We ran DFT-PBEsol on chalcopyrite BeGeP₂ (+3% axial strain along [001] at fixed cross-section) and found that its mean distance to the nearest neighbour is 2.228 Å, its shortest distance from Ge to its first shell of neighbours is 2.353 Å and its longest distance from Ge to its first shell of neighbours is 2.353 Å.
When PtPd2CoSi4 [Pm] is calculated with SevenNet-l3i5 (machine-learned potential) (remark: without LO-TO splitting), the highest zone-center phonon frequency is 392 cm-1.
When α-beryllium chloride is calculated with PET-OMat-S+D3(BJ) (machine-learned potential), the volume is 21.9 Å³/atom. In experiments on it, the volume is 22.58 Å³/atom (diffraction).
We ran DFT (LDA) on InScN₂ [P3m1] (remark: doubtful) and found that its hole mass (harmonic mean over directions) is 0.643 m_e.
We ran LAK on Ag₃CuIn₈ [C222] (remark: doubtful: it includes the strain energy of another functional's geometry) and found that its formation energy is 0.04 eV/atom.
We ran revPBE on NaCu₄Se₃ [P4/mmm] and found that its volume is 19.5 Å³/atom.
We ran PBE+SOC on Ge₅Si₃ [P3m1] (remark: doubtful: it includes the strain energy of another functional's geometry) and found that its formation energy is 0.03 eV/atom.
We ran HSE06@PBE on Ga2AlN3 [Immm] and found that its theoretical smallest direct gap is 2.636 eV. In experiments on Ga2AlN3 (alloy, P63mc), the band gap is 4.09 eV (film, photoluminescence peak).
When Ca₂TiSiO₆ [Fm3̄m] (ε_biax = +1.5% in the (001) plane) is calculated with r2SCAN+D3(BJ) (remark: doubtful), the hole mass (harmonic mean over directions) is 1.069 m_e.
When monoclinic lanthanum borate (+2% axial strain along [001] at fixed cross-section) is calculated with DFT-PBE, the mean distance to the nearest neighbour is 1.592 Å, the shortest distance from O to its first shell of neighbours is 1.383 Å and the longest distance from O to its first shell of neighbours is 1.386 Å.
We ran DFT-PBEsol on hexagonal zinc selenide and found that its volume is 22.5 Å³/atom. In the lab, it shows a volume of 22.39 Å³/atom (diffraction).
When YScGa₄N₆ [Cm] is calculated with mBJ (remark: doubtful), the hole mass (harmonic mean over directions) is 1.524 m_e.
When HgSiNBi [P3m1] is calculated with MACE-MPA-0 (machine-learned potential), the shear modulus (Hill average) is 12.50 GPa, the Young's modulus (Hill average) is 34.62 GPa, the elastic constant C11 is 67.28 GPa, the elastic constant C12 is 47.09 GPa, the elastic constant C13 is 34.50 GPa and the elastic constant C33 is 86.72 GPa.
We ran GW (G0W0 from PBE) on Ge₂SSe [P2₁/m] (under uniaxial strain of +1.5% in the [010] direction) and found that its theoretical smallest direct gap is 1.369 eV. In the lab, unstrained Ge2SSe (alloy, Pnma) shows a smallest direct gap of 1.38 eV (polarised absorption and photoreflectance).
When Mn6RuPtN2 [P4/mmm] (+2% biaxial strain in the (110) plane) is calculated with DFT-PBE (remark: doubtful), the density of states within about 0.2 eV of the Fermi level is 0.702 states/eV per atom, the spin polarisation near the Fermi level is 18.01 %, the largest spin moment on one atom is 3.310 μB, the energy relative to the unstrained cell is 8.671 meV/atom and the mean in-plane stress, positive in tension is 6.184 GPa.
When MnP-type platinum monogermanide [Pnma] (ε_biax = +0.8% in the (001) plane) is calculated with DFT-PBEsol, the theoretical band gap is 0.00 eV. In the lab, unstrained PtGe (B31, Pnma) shows a band gap of 0 eV (a metal, no gap).
When PdWS2Se2 [Cm] is calculated with rVV10, the formation energy is -0.33 eV/atom.
When Mg₂Cd₃Hg₃S₈ [P222] is calculated with DFT (r2SCAN), the density is 5.178 g/cm³, the mean distance to the nearest neighbour is 2.491 Å, the lattice constant a is 5.821 Å, the lattice constant b is 5.860 Å, the lattice constant c is 11.70 Å and the mean distance from the S site to its 4 nearest neighbours is 2.531 Å.
We ran MS2 on BeGeAs₂ [I4̄2d] and found that its volume is 19.7 Å³/atom.
When TiZrO4 [P-4m2] is calculated with DFT-PBE, the lowest optical phonon at the zone centre (negative if imaginary) is -141.9 cm⁻¹, the mean electronic relative permittivity is 6.846, the long-wavelength refractive index (mean over directions) is 2.616 and the birefringence (extraordinary less ordinary index) is -0.349. In experiments on TiZrO4 (Pbcn), the refractive index is 2.2 (film, at 500 nm).
When cubic lithium antimonide ((111) in-plane biaxial strain of +2.4%, no out-of-plane cell relaxation) is calculated with GLLB-SC, the mean electron effective mass is 0.35 m_e.
We ran DFT-PBE on MnPtP [F4̄3m] and found that its net magnetic moment is 1.33 μB/atom.
We ran GW (G0W0 from PBE) on rock-salt cesium fluoride [Fm3̄m] (ε_biax = +1% in the (001) plane) and found that its theoretical band gap is 8.24 eV. In experiments on unstrained CsF (rock salt, Fm-3m), the band gap is 9.8 eV (mostly low-temperature values).
We ran DFT-PBEsol on ZnGaPS [R3m] (ε_biax = -1.5% in the (0001) plane) and found that its lattice constant a is 3.761 Å, its lattice constant c is 18.90 Å, its density is 4.264 g/cm³, its mean distance to the nearest neighbour is 2.318 Å, its shortest distance from S to its first shell of neighbours is 2.336 Å and its longest distance from S to its first shell of neighbours is 2.336 Å.